DFT results

calcium aluminum silicide (Ca2AlSi) (Amm2) by SG4 → calculated band gap 0.00 eV
Li2CdGeS4 (Fmm2) by rev-vdW-DF2 → calculated band gap 2.20 eV [experiment: Li2CdGeS4 (Pmn21): band gap = 3.15 eV]
scandium titanium nitride (ScTiN) (Pnma), (100) surface plane, 10.6 Å film by HSE03 → calculated band gap 0.00 eV
(110) ordered Hg0.5Zn0.5O surface (I-42d), 5.3 Å film by PBEsol+D3(BJ) → calculated band gap 1.43 eV
Ta3B2, (101) film, about 9 Å thick, with Nb for the outermost Ta by HSE06 → calculated band gap 0.00 eV
magnesium nickel hydride (MgNiH3) (Pm-3m) by HSE06 → calculated band gap 0.00 eV
manganese aluminum boride (Mn3Al2B2) (Cmmm), (100) surface plane, 4.3 Å film by mTASK → calculated band gap 0.00 eV
cesium platinum telluride (Cs2Pt3Te4) (Fmmm), (110) surface plane, 6.0 Å film by GGA-PBEsol → calculated band gap 0.00 eV
Mg2Sc2Zr intermetallic, film, in (001) orientation,, about 11 Å thick (on the ordered crystal's own axes) by HSE06 → calculated band gap 0.00 eV
BaSr3S4 (P4/mmm), (110) surface, 9.1 Å film by PBEsol+D3(BJ) → calculated band gap 2.37 eV
copper silver bismuth oxide (Cu3AgBi2O6) (P21/c) by HSE06 (remark: doubtful) → calculated band gap 0.86 eV
iron cobalt germanide (FeCo3Ge) (Cmcm), (010) surface plane, 14.1 Å film by GGA-PBEsol → calculated band gap 0.00 eV
SnTeS4 (P2/m), freestanding sheet, 2 layers by r2SCAN+D3(BJ) → calculated band gap 0.98 eV
ScFeSi (I4/mmm), (100) surface, 7.7 Å film by HSE06 → calculated band gap 0.00 eV
(10-10) Cd5ZnS2Se4 surface (P31m), 18.9 Å film by HSE06 → calculated band gap 2.19 eV
Ca2PbSnO6, (010) film, about 12 Å thick (on the ordered crystal's own axes) by r²SCAN → calculated band gap 1.33 eV